Hf₂GeO₆ (P3̄m1); HSE06@PBE; calculated band gap 3.5 eV
Ge2Si3C5 (P3m1), -1.5% biaxial strain in the (0001) plane; GFN1-xTB (tight binding); energy relative to the unstrained cell 7.615 meV/atom; mean in-plane stress, positive in tension -7.118 GPa
rutile NbO₂ (P4₂/mnm); CHGNet 0.3.0 (machine-learned potential); volume 12 Å³ per atom; vs expt.: NbO2 (I41/a): volume 11.69 Å³/atom (diffraction)
TiNiAl₂ (Fm3̄m), under 4.5 GPa pressure; CHGNet 0.3.0 (machine-learned potential); volume 14 Å³ per atom
TiVW₂ (P2/m); DFT-PBE; bulk modulus 216 GPa
AlIn3O6 (R3), -0.8% biaxial strain in the (11-20) plane; DFT-PBE; calculated smallest direct gap 1.708 eV
NiAs-type NiBi, uniaxial [0001] strain of +1%; optB88-vdW; density of states within about 0.2 eV of the Fermi level 0.665 states/eV per atom; mean Fermi velocity 6.112 10⁵ m/s; energy relative to the unstrained cell 0.394 meV/atom; uniaxial stress, positive in tension 0.627 GPa
LiSrGaP2 (I-4m2), -2% uniaxial strain along [110]; HSE06@PBE; calculated band gap 1.4 eV
SrVSiO₅ (C2/c); PBE+U; lattice constant a 6.758 Å; lattice constant b 8.998 Å; lattice constant c 7.112 Å; β of the conventional cell 113.6 °
TaSi₆C₇ (R3m); DFT-PBE (remark: doubtful: it includes the strain energy of another functional's geometry); formation energy -0.1 eV per atom
Ge-IV; MACE-MPA-0 (machine-learned potential); energy relative to the lonsdaleite structure 123.1 meV/atom
ordered Zr₀.₂₅Ti₀.₇₅Si₀.₇₅Ge₀.₂₅ (Pm), (001)-plane biaxial strain: -0.8%; DFT-PBE; volume 16 Å³ per atom
RuO₂ (I4₁/amd); DFT-PBE; density of states within about 0.2 eV of the Fermi level 0.668 states/eV per atom
Ni (Fm-3m); revPBE; density of states within about 0.2 eV of the Fermi level 1.715 states/eV per atom; mean Fermi velocity 2.750 10⁵ m/s; spin polarisation near the Fermi level -79.92 %; shear modulus (Hill average) 87.92 GPa; Young's modulus (Hill average) 226.9 GPa; elastic constant C11 254.2 GPa; vs expt.: shear modulus 80 GPa, Young's modulus 210 GPa (approximate), C11 246.5 GPa (single crystal, 293 K, adiabatic)
periclase (MgO), (001)-plane biaxial strain: +1.2%; PET-OMAD-S+D3(BJ) (machine-learned potential); volume 9 Å³ per atom; vs expt.: unstrained MgO (Fm-3m): volume 9.35 Å³/atom (300 K, diffraction)
ZrS₂, isolated sheet, ε_biax = -0.75% in plane; SevenNet-l3i5 (machine-learned potential); lowest optical phonon at the zone centre (negative if imaginary) 162.3 cm⁻¹
FeOCl-type TiNBr, uniaxial [001] strain of -3%; MACE-MPA-0+D3(BJ) (machine-learned potential); volume 18 Å³ per atom; vs expt.: unstrained TiNBr (Pmmn): volume 18.26 Å³/atom (diffraction)
Li5AgO2S (P4/mmm), +1.5% uniaxial strain along [100]; PBE0@PBE; calculated smallest direct gap 4.273 eV
InGaTe2, sheet; PBE+D3(BJ) (remark: doubtful); ionization energy 5.3 eV
YNi₃ (Pm3̄m); r2SCAN+rVV10 (remark: doubtful); spin polarisation near the Fermi level -70.71 %
In₂Ga₂N₃As (P3m1), under 3 GPa pressure; optB88-vdW (remark: doubtful: the k-mesh, or the interpolation on it, may be too coarse); density of states within about 0.2 eV of the Fermi level 0.201 states/eV per atom
LiAlSn₂P₄ (I4̄), under 3 GPa pressure; DFT-PBE; change in volume -4.764 %
PdPtNi (P3m1); DFT-PBEsol; volume 14 Å³ per atom
ordered Sn₀.₁₂₅Si₀.₈₇₅ (P4̄3m), (001)-plane biaxial strain: -0.5%; PBE0; calculated smallest direct gap 1.507 eV